r2SCAN+rVV10 gives tin selenide [P63mc, No. 186] a volume of 33.5 Å³ per atom. In experiments on SnSe (Fm-3m), the volume is 27.27 Å³/atom (diffraction).

PET-OMat-S (machine-learned potential) predicts that CdZn2O3 [Cm] (+2.4% biaxial strain in the (001) plane) has a volume of 14.2 Å³ per atom.

SevenNet-l3i5+D3(BJ) (machine-learned potential) predicts that SSeW [P-6m2, No. 187] has a volume of 18.5 Å³ per atom.

DFT-PBEsol gives tetragonal lanthanum vanadate [I41/amd, No. 141] ((100) plane strained biaxially by +1%) a volume of 15.1 Å³ per atom. Experimentally, unstrained LaVO4 (P21/c) has a volume of 13.91 Å³/atom (diffraction).

EAM (force field) predicts that Mo2Ti [I4/mmm, No. 139] has a volume of 16.1 Å³ per atom.

DFT-PBE predicts that Ni2Zn2SbAs [P4mm] has a volume of 15.4 Å³ per atom.

DFT-PBEsol gives CuSScSe [Pmm2, No. 25] a volume of 21.9 Å³ per atom.

DFT-PBE gives As2Bi2Nb3Ta [Cm, No. 8] a volume of 20.6 Å³ per atom.

DFT-PBEsol gives AgCu2Ni [P2, No. 3] ((001) plane strained biaxially by +3%) a volume of 12.9 Å³ per atom.

DFT-PBEsol predicts that InBN2 [P3m1] has a volume of 10.3 Å³ per atom.

SevenNet-0 (machine-learned potential) predicts that MnZn4S5 [P63mc] has a volume of 20.6 Å³ per atom.

DFT-PBEsol gives half-Heusler MnNiSb [F-43m, No. 216] (under uniaxial strain of -1.2% in the [001] direction) a volume of 16.3 Å³ per atom. Experiment gives unstrained MnNiSb (F-43m) a volume of 17.23 Å³/atom (diffraction).

DFT-PBE predicts that B2O5Pb2 [P-1, No. 2] has a volume of 15.0 Å³ per atom.

GFN1-xTB (tight binding) gives SnSi5 [C2/m] (+3% biaxial strain in the (100) plane) a volume of 24.3 Å³ per atom.

DFT-PBEsol predicts that Ir3PtRu2Si3 [Amm2, No. 38] has a volume of 13.8 Å³ per atom.

EAM (force field) gives Cu3NiPt2 [P-3m1, No. 164] ((0001) plane strained biaxially by +2%) a volume of 12.8 Å³ per atom.

DFT-PBE predicts that Sr2OI2 [Ibam] has a volume of 33.0 Å³ per atom. When it is measured, the volume is 31.09 Å³/atom (173 K, diffraction).

GFN1-xTB (tight binding) gives ordered CuCl0.5I0.5 [R-3m, No. 166] a volume of 20.5 Å³ per atom.

PBEsol+D3 gives cadmium telluride ((001) plane strained biaxially by -1.5%) a volume of 32.5 Å³ per atom. As measured, unstrained CdTe (F-43m) has a volume of 34.01 Å³/atom (diffraction).

SevenNet-l3i5 (machine-learned potential) gives SnGe3O8 [Immm] a volume of 10.5 Å³ per atom.

PBE+D3 gives Sb2Se2Te [R3m, No. 160] ((0001) plane strained biaxially by +1%) a volume of 29.0 Å³ per atom. When unstrained Sb2Se2Te (R3m) is measured, the volume is 28.79 Å³/atom (diffraction).

PBE+D3(BJ) predicts that Al3B5N8 [P3m1] has a volume of 9.7 Å³ per atom.

vdW-DF gives CaHf2O6Sn [Amm2, No. 38] a volume of 14.7 Å³ per atom.

DFT-PBE predicts that N2OTi2 [Cc, No. 9] ((001) plane strained biaxially by -2.4%) has a volume of 10.3 Å³ per atom.